Calculated properties

## cotunnite hafnia
DFT (r2SCAN) results
volume: 10 Å³/atom
observed: HfO2 (P21/c): volume = 11.53 Å³/atom (diffraction)

## tetragonal sodium aluminum hydride (space group I4_1/a, #88)
rev-vdW-DF2 results
volume: 11 Å³/atom
observed: volume = 11.92 Å³/atom (diffraction)

## monoclinic ScInF6 (space group P2/c, #13)
DFT (r2SCAN) results
volume: 15 Å³/atom

## La2Ru (space group Fm-3m)
DFT-PBE results
volume: 29 Å³/atom

## tetragonal Np2NiC2 (space group I4/mmm, #139)
DFT (r2SCAN) results
volume: 15 Å³/atom

## tetragonal NdRh2In7 (space group P4/mmm, #123)
DFT (r2SCAN) results
volume: 23 Å³/atom

## orthorhombic Dy2Ni2Sn (space group Immm, #71)
DFT (r2SCAN) results
volume: 20 Å³/atom

## triclinic PbSb2F12 (space group P-1, #2)
r2SCAN+rVV10 results
volume: 13 Å³/atom

## orthorhombic potassium magnesium chloride
r2SCAN+rVV10 results
volume: 23 Å³/atom

## ferrielectric copper indium thiophosphate
DFT (r2SCAN) results
volume: 21 Å³/atom

## rock-salt yttrium monoxide
DFT-PBE results
volume: 14 Å³/atom

## orthorhombic lithium metagermanate (space group Cmc2_1, #36)
DFT (r2SCAN) results
volume: 11 Å³/atom
observed: volume = 10.66 Å³/atom (diffraction)

## trigonal CuNbF6 (space group P-31c, #163)
DFT (r2SCAN) results
volume: 13 Å³/atom

## orthorhombic WCoP (space group Pnma, #62)
DFT (r2SCAN) results
volume: 12 Å³/atom

## orthorhombic SrY2IrPt (space group Pmmn, #59)
r2SCAN+rVV10 results
volume: 28 Å³/atom

## monoclinic potassium thiogallate (space group C2/c, #15), ISPIN = 1
optB86b-vdW results
volume: 26 Å³/atom